First-principles data

formula & space group & case & method & remark & result & lab value \\
\hline
RuWN$_2$ & P3m1 & neutral Ru-site vacancy ($\mathrm{V_{Ru}}$), 36-atom supercell, referenced to the pure elements & PBE & - & formation energy 1.2 eV & - \\
ordered Ge$_{1.5}$Si$_{1.5}$N$_4$ & Cc & Sb dopant on a Ge site ($\mathrm{Sb_{Ge}}$) (site 2 of 3), 1 out of 6 & BLYP & - & net spin magnetic moment per cell 0.999 Bohr magnetons; largest atomic spin magnetic moment 0.176 Bohr magnetons & - \\
InGa$_2$P$_2$As & Imm2 & - & PET-MAD-S 1.6 (machine-learned potential) & - & E$_{form}$ -0.4 eV atom⁻¹ & - \\
YScIn$_4$Al$_2$N$_8$ & Fmm2 & - & SevenNet-0 (machine-learned potential) & - & cell volume per atom 12 Å3/atom & - \\
Y$_3$Au$_2$ & P4/mbm & (1 0 0) surface plane, 4.0 Å thin film & r2SCAN & - & density of states within about 0.2 eV of the Fermi energy 1.019 states/eV per atom & - \\
ordered In$_{0.5}$Ga$_{0.5}$S & R3m & atomically thin sheet, 4-layer slab & HSE06@PBE & - & calculated band-gap energy 1.6 eV & - \\
RbC2N3 & Pbcm & (010) surface, 9.8 Å film & HSE06@PBE & - & valence band maximum below the vacuum level 7.0 eV & - \\
InGaNAs & P3m1 & (11-20) surface plane, 3.8 Å thin film & PET-OMAD-S (machine-learned potential) & - & surface energy 0.5 J/m2 & - \\
ordered Mo$_{0.25}$W$_{0.75}$S$_2$ & Imm2 & neutral S-site vacancy ($\mathrm{V_{S}}$) (site 4 of 4), cell size N$_{atoms}$ = 24 & PBE+D3(BJ) & - & mean radial displacement of the defect's first coordination shell (positive outward) -0.037 angstrom; max. displacement of host atoms 0.047 angstrom & - \\
Na6S5O & P31m & - & r2SCAN & - & calculated largest energy gap near the Fermi level 1.332 eV; calculated E$_{gap}$ (HOMO-LUMO) 1.332 eV & - \\
ordered CsCl$_{0.2}$Br$_{0.8}$ & I4/m & (1 0 0) surface plane, 11.3 Å thin film & PBEsol & - & valence band maximum below the vacuum level 5.5 eV & - \\
Zr10Al3Sb3 & P-62m & Zn substituting for Al, 1 in 6 & MACE-MPA-0 (machine-learned potential) & - & substitution energy 0.5 eV & - \\
C15 CsBi$_2$ & - & Cd dopant on a Bi site ($\mathrm{Cd_{Bi}}$), 1 out of 16 & PBE & doubtful: the k-mesh, or the interpolation on it, may be too coarse & substitution energy 0.5 eV & - \\
InAl$_5$ & C2/m & - & PBE & - & density of states within about 0.4 eV of the Fermi energy 0.392 states/eV per atom & - \\
niobium diarsenide (NbAs$_2$) & C2/m & - & PBEsol & - & density of states within about 0.2 eV of the Fermi energy 0.094 states/eV per atom & - \\
GeBi$_2$SeTe$_3$ & R3m & - & rev-vdW-DF2 & - & E$_{form}$ -0.2 eV atom⁻¹ & - \\
rock-salt yttrium monoselenide & - & neutral H at an interstitial site ($\mathrm{H_{i}}$), 32-atom supercell, Y-rich conditions & r2SCAN & doubtful & formation energy -0.1 eV & - \\
TiTaSi$_4$ & F222 & (1 1 0) surface plane, 6.2 Å thin film & PBEsol & - & workfunction 4.3 eV & - \\
magnesium silicide (Mg$_2$Si) & Fm-3m & (1 1 0) surface plane, 4.5 Å thin film & PBEsol & - & valence band maximum below the vacuum level 3.8 eV & - \\
stishovite (SiO2) & P42/mnm & (100) surface, 6.3 Å film & revPBE & - & calculated band-gap energy 4.7 eV & bulk SiO2 (P42/mnm): optical gap = 8.75 eV (single crystal, 290 K, optical absorption threshold) \\
Ba$_4$BiP & Cmcm & - & PBE & - & density of states within about 0.4 eV of the Fermi energy 0.608 states/eV per atom & - \\
Te2S & C2 & As substituting for Te, 1 in 16 & PBEsol & - & lattice parameter a 7.012 angstrom; cell length b 4.198 angstrom; unit cell dimension c 5.428 angstrom; average distance from the dopant site to its nearest neighbor 2.320 angstrom; change in average atomic volume -2.563 % & - \\
Tl$_3$ClBr$_2$ & P-6m2 & Zn dopant on a Tl site ($\mathrm{Zn_{Tl}}$) (next to 6 Br), biaxially strained by -2.4% in the ordered crystal's own (0001) plane, 1 out of 12 & PBE & - & calculated largest energy gap near the Fermi level 2.294 eV; calculated E$_{gap}$ (HOMO-LUMO) 0.000 eV & - \\
MoSi$_3$C$_4$ & P3m1 & neutral Mo-site vacancy ($\mathrm{V_{Mo}}$), cell size N$_{atoms}$ = 32 & r2SCAN & doubtful: the average over energy may be far from the value at the Fermi level itself, and can even change the other way & density of states within about 0.4 eV of the Fermi energy 0.213 states/eV per atom & - \\